SrCaPt10 in P6/mmm by DFT-PBE => volume 18.8 Å³/atom
Na3In in #139, at 4 GPa by WC => density of states within about 0.2 eV of the Fermi level 0.480 states/eV per atom, mean Fermi velocity 6.191 10⁵ m/s
TiTa in #65 by EAM (force field) (remark: without LO-TO splitting) => top optical phonon 243 cm-1
SrC2N2Te2 in #15 by PET-OMAD-S (machine-learned potential) => energy of formation -0.11 eV/atom
Al4P2AsSb in #25, at 1.5 GPa by DFT-PBE => calculated band gap 0.51 eV
tetragonal Ru2Si3, under uniaxial strain of -1.5% in the [001] direction by DFT-PBEsol => lattice constant a 5.575 Å, lattice constant c 8.712 Å, density 7.026 g/cm³, mean distance to the nearest neighbour 2.316 Å, shortest distance from Ru to its first shell of neighbours 2.293 Å, longest distance from Ru to its first shell of neighbours 3.007 Å; vs experiment: unstrained Ru2Si3 (tetragonal, P-4c2): a = 5.52 Å, density 6.96 g/cm³ (300 K)
dolomite-type SrB2SnO6, +3% biaxial (0001) strain at constant perpendicular cell length by DFT-PBE (remark: without LO-TO splitting) => top optical phonon 1140 cm-1
SnGe3O8 in #3, under uniaxial strain of -1% in the [001] direction by DFT (r2SCAN) => energy relative to the unstrained cell 1.154 meV/atom, uniaxial stress, positive in tension -3.488 GPa
Fe2Co3Ni3 in #47, (001) plane strained biaxially by +1.5% by DFT-PBE => lattice constant a 3.574 Å, lattice constant b 3.595 Å, lattice constant c 7.001 Å, density 8.577 g/cm³, mean distance to the nearest neighbour 2.496 Å, shortest distance from Ni to its first shell of neighbours 2.490 Å
SrPbRu2O6 in I-42m, -0.5% biaxial strain in the (001) plane by DFT-PBE => net moment 0.36 μB/atom
TaMoCSi in #160 by DFT (LDA) => density of states within about 0.2 eV of the Fermi level 0.812 states/eV per atom, mean Fermi velocity 3.744 10⁵ m/s
TiSi2O6 in #21 by PBE0 => calculated smallest direct gap 6.667 eV
NbMo3S8 in Imm2, +0.8% biaxial strain in the (010) plane by PBE+D3(BJ) (remark: doubtful) => density of states within about 0.4 eV of the Fermi level 0.238 states/eV per atom
Mg2CdZnO4 in #6, applied [001]–[010] shear of +1.12% by DFT-PBEsol => mean electron mass 0.22 m_e
Hf2CGe in #44, with the lattice vectors of Hf2CSi by DFT-PBEsol => density of states within about 0.2 eV of the Fermi level 0.665 states/eV per atom, mean Fermi velocity 3.511 10⁵ m/s
BaMgSe2 in R-3m by DFT (LDA) => calculated band gap 1.69 eV
Na2HgO2 in #139, (001) plane strained biaxially by +2.4% by DFT-PBE => static permittivity 8.1
WMoSe4 in #187, (0001) plane strained biaxially by -2% by HSE06@PBE => calculated smallest direct gap 2.168 eV; vs experiment: unstrained WMoSe4 (alloy, P63/mmc): smallest direct gap 1.56 eV (optical absorption at room temperature)
La2ZrTiO7 in #36 by DFT (LDA) (remark: doubtful: it includes the strain energy of another functional's geometry) => energy of formation -3.70 eV/atom
L10 TiGa by WC (remark: without LO-TO splitting) => top optical phonon 269 cm-1
CsCl-type LaHg in Pm-3m by DFT (r2SCAN) => density of states within about 0.2 eV of the Fermi level 1.341 states/eV per atom, mean Fermi velocity 3.260 10⁵ m/s
HgZnTe2 in #115, (110) plane strained biaxially by -1.5% by Stillinger-Weber (force field) => volume 30.5 Å³/atom
NiSi2 in #225, under uniaxial strain of +3.6% in the [001] direction by PET-OMat-S (machine-learned potential) (remark: without LO-TO splitting) => top optical phonon 305 cm-1
W3MoS2Te6 in #6 by r2SCAN+D3(BJ) => shortest distance from W to its first shell of neighbours 2.390 Å
SrZrTe6, sheet, +1.2% biaxial strain in its plane by DFT-PBEsol => density of states within about 0.2 eV of the Fermi level 0.413 states/eV per atom, energy relative to the unstrained cell 3.885 meV/atom, mean in-plane stress, positive in tension 2.180 N/m
MnTe in #194 by hybrid DFT (HSE06) => largest spin moment on one atom 4.285 μB; vs experiment: ordered moment 4.62 μB (for Mn, at 2 K, by neutron diffraction, on a single crystal)
PbSnZr2O6 in P4/mmm by DFT-PBEsol => volume 14.2 Å³/atom
Co3NiCu in #160, under uniaxial strain of +1.6% in the [0001] direction by EAM (force field) => energy relative to the unstrained cell 2.186 meV/atom, uniaxial stress, positive in tension 3.817 GPa
B2 NiSi by MACE-MPA-0 (machine-learned potential) => shear modulus (Hill average) 16.26 GPa, Young's modulus (Hill average) 47.26 GPa, elastic constant C11 172.9 GPa, elastic constant C12 166.2 GPa, elastic constant C44 39.53 GPa, Poisson's ratio (Hill average) 0.453; vs experiment: NiSi (Pnma): Young's modulus 132 GPa (average in polycrystalline thin film)
BaCaC2O6 in R-3m by DFT-PBEsol => elastic constant C13 43.40 GPa, elastic constant C33 76.15 GPa, elastic constant C44 9.77 GPa, Poisson's ratio (Hill average) 0.357, longitudinal speed of sound in a polycrystal 5.108 km/s, transverse speed of sound in a polycrystal 2.408 km/s
ScYAl2O6 in I-42m by DFT-PBE => hole mass (harmonic mean over directions) 1.084 m_e
tetragonal NaBH4 in #137, initial structure: P42/nmc by DFT-PBEsol => lattice constant a 4.260 Å, lattice constant c 5.797 Å, density 1.194 g/cm³, mean distance to the nearest neighbour 1.427 Å, shortest distance from Na to another atom 2.415 Å; vs experiment: a = 4.332, c = 5.869 Å (10 K, neutron powder diffraction); NaBH4 (cubic, Fm-3m): density 1.074 g/cm³ (293 K)